First-principles data

| Crystal | Space group | Case | Method | Remark | Result | expt. |
|---|---|---|---|---|---|---|
| Mg<sub>2</sub>SiO<sub>4</sub> | P-3m1 | +1.5% equibiaxial strain in (0001) | rigid-ion Morse (force field) | - | volume 11 Å³ per atom | unstrained Mg2SiO4 (Pnma): volume = 10.33 Å³/atom (298 K, diffraction) |
| BaMg2Sb2 | I4/mmm | - | r2SCAN meta-GGA | - | elastic stiffness coefficient c<sub>33</sub> 62.44 GPa; elastic stiffness coefficient c<sub>44</sub> 8.79 GPa; ν (Hill average) 0.300; longitudinal wave velocity of the polycrystalline aggregate 3.582 km s⁻¹; isotropic aggregate V<sub>S</sub> 1.914 km s⁻¹; Debye temperature derived from elastic moduli 202.7 K | - |
| Cd2HgS2Te | Imm2 | +3% biaxial strain in the (010) plane, other dimensions held | HSE06 hybrid DFT | - | average nearest-neighbor distance ⟨d<sub>NN</sub>⟩ 2.643 angstrom; d<sub>min</sub>(Hg–first shell) 2.628 angstrom; maximum first-shell bond length around mercury 2.840 angstrom | - |
| LiSi<sub>2</sub>P<sub>3</sub> | Imm2 | [001]–[100] shear strain: +2.25% | SevenNet-l3i5 (machine-learned potential) | - | lowest zone-center optical phonon frequency (negative if imaginary) 99.71 cm^-1 | - |
| AlGa<sub>2</sub>P<sub>2</sub>As | P-3m1 | - | DFT (PBEsol) | - | electrical resistivity at 300 K 36 μΩ-cm | - |
| Sc<sub>3</sub>La<sub>2</sub>P<sub>4</sub>As | Imm2 | +2.4% equibiaxial strain in (010) | CHGNet 0.3.0 (machine-learned potential) | - | strain energy per atom 11.14 meV per atom; average in-plane stress (tensile positive) 3.043 GPa | - |
| Ga2Al2TeS3Se2 | P1 | - | HISS | - | calculated energy gap 3.4 eV | - |
| Rh<sub>2</sub>BaP<sub>2</sub> | I4/mmm | - | DFT-LDA | - | electronic DOS in a window of about ±0.2 eV centered on the Fermi energy 0.709 states/eV per atom | - |
| SnHfS<sub>4</sub> | Cm | - | PET-OMat-S+D3(BJ) (machine-learned potential) | - | volume 22 Å³ per atom | - |
| RbCsHOI | Cm | - | DFT (PBEsol) | doubtful: the cells may differ in a second way, such as a distortion that only some of them made, so their differences needn't come from the stated change | calculated E<sub>g</sub>^dir 3.146 eV | - |
| CrVB<sub>4</sub> | Pmmm | - | r2SCAN meta-GGA | - | magnetic moment 0.3 μB per atom | - |
| cubic BaZrO3 | Pm-3m | - | DFT-LDA | - | static dielectric constant 70 | static permittivity = 43 (ceramic, at 1 MHz) |
| ZrSc<sub>3</sub>N<sub>4</sub> | Cmmm | cell parameters taken from Sc<sub>3</sub>TiN<sub>4</sub> | AM05 | - | electronic DOS in a window of about ±0.2 eV centered on the Fermi energy 0.139 states/eV per atom | - |
| PdTi<sub>2</sub>Si<sub>2</sub> | Immm | - | DFT (PBEsol) | - | E<sub>f</sub> -0.8 eV atom⁻¹ | - |
| PdCoGe<sub>2</sub>Si<sub>2</sub> | R-3m | - | r2SCAN meta-GGA | - | phonon contribution to the basal-plane electrical resistivity at 300 K 18.79 μΩ-cm; 300 K lattice-scattering resistivity along c 49.92 μΩ-cm; EPC constant λ 0.423; electron MFP at 300 K 8.044 nm | - |
| Cu<sub>2</sub>Pt<sub>3</sub>Sr | P6/mmm | - | HSE06 hybrid DFT | - | bulk modulus B<sub>0</sub> 138 GPa | - |
| InFe<sub>2</sub>Re | Fm-3m | cell parameters taken from MnFe<sub>2</sub>In | DFT (PBEsol) | - | lowest zone-center optical phonon frequency (negative if imaginary) 87.27 cm^-1 | - |
| L10 MnPd | P4/mmm | +1% biaxial strain in the (001) plane | PBEsol+DMFT | - | maximum PM-phase persistent d-shell moment 3.981 μ_B; largest instantaneous d-shell moment m<sub>inst</sub> 4.061 μ_B | - |
| PdLaAsF | P4/nmm | - | optB88-vdW | - | electronic DOS in a window of about ±0.2 eV centered on the Fermi energy 0.892 states/eV per atom | - |
| TlRb<sub>2</sub>SbO<sub>4</sub> | Imm2 | - | mBEEF | - | E<sub>f</sub> -1.6 eV atom⁻¹ | - |
| Zn<sub>5</sub>CdMgO<sub>7</sub> | R3m | - | DFT-LDA | - | electron band mass 0.17 m₀ | - |
| CuRhMg<sub>4</sub> | I422 | [110]–[001] shear strain: +2.25% | optB88-vdW | - | electronic DOS in a window of about ±0.2 eV centered on the Fermi energy 0.242 states/eV per atom | - |
| AgCa<sub>2</sub>NaBr<sub>6</sub> | R3 | - | r2SCAN+D3(BJ)-ATM | - | electron band mass 0.39 m₀ | - |
| In<sub>2</sub>Ti<sub>4</sub>CO | P-3m1 | - | DFT (PBEsol) | - | elastic stiffness coefficient c<sub>33</sub> 247.0 GPa; elastic stiffness coefficient c<sub>44</sub> 94.06 GPa; ν (Hill average) 0.245; longitudinal wave velocity of the polycrystalline aggregate 6.301 km s⁻¹; isotropic aggregate V<sub>S</sub> 3.660 km s⁻¹; Debye temperature derived from elastic moduli 497.6 K | - |
| MgCd2ZnO4 | Cm | - | MACE-MPA-0 (machine-learned potential) | - | volume 14 Å³ per atom | - |
| AlGa<sub>3</sub>N<sub>2</sub>P<sub>2</sub> | Cm | - | AM05 | - | volume 15 Å³ per atom | - |
| SnZrO<sub>4</sub> | I-4m2 | +2.4% equibiaxial strain in (001) | TM | - | strain energy per atom 10.87 meV per atom; average in-plane stress (tensile positive) 5.305 GPa | - |
| ThCr2Si2-type Ni<sub>2</sub>LaAs<sub>2</sub> | - | +0.75% equibiaxial strain in (001) | BLYP | - | electronic DOS in a window of about ±0.2 eV centered on the Fermi energy 0.483 states/eV per atom | - |
| Sc2YAl2N5 | R3m | +3% biaxial strain in the (0001) plane, other dimensions held | DFT (PBEsol) | - | strain energy per atom 29.66 meV per atom; average in-plane stress (tensile positive) 13.98 GPa | - |
| AuKSe | Cmcm | - | MS2 | - | electron band mass 0.37 m₀ | - |
| SnMgCa<sub>2</sub>N | P4/mmm | - | DFT (PBEsol) | - | Drude plasma energy ħω_p averaged over directions 3.292 eV; Drude plasma frequency for light polarized in the basal plane 2.153 eV; intraband plasma frequency ω<sub>p</sub> (E ∥ c) 4.821 eV; ⟨ρλ⟩ (orientational average) 24.26 10⁻¹⁶ Ω m²; resistivity–mean free path product in the basal plane 42.05 10⁻¹⁶ Ω m²; ρλ figure of merit for c-axis transport 13.14 10⁻¹⁶ Ω m² | - |
| IrCe<sub>6</sub>O<sub>12</sub> | R-3 | - | r2SCAN meta-GGA | - | volume 15 Å³ per atom | - |